DFT results

Q: What does LDA give for the (100) face of collapsed tetragonal Ca122 (5.9 Å film) (remark: doubtful)?
A: The density of states within about 0.2 eV of the Fermi level is 1.074 states/eV per atom.

Task: estimate the SevenNet-0 (machine-learned potential) result for CaRh2O4 [Fd-3m].
Answer: volume 12.9 Å³/atom
In experiments on CaRh2O4 (Pnma), the volume is 10.48 Å³/atom (diffraction).

Q: What does PBEsol give for the (100) face of TaWGe4 [#65] (7.1 Å film)?
A: The surface energy is 1.98 J/m2.

Q: What does PBE+D3(BJ) give for HfZrSe3Te [#11]?
A: The lattice constant a is 9.030 Å, the lattice constant b is 3.754 Å, the lattice constant c is 9.035 Å, the density is 6.885 g/cm³, the mean distance to the nearest neighbour is 2.697 Å and the β of the conventional cell is 92.63 °.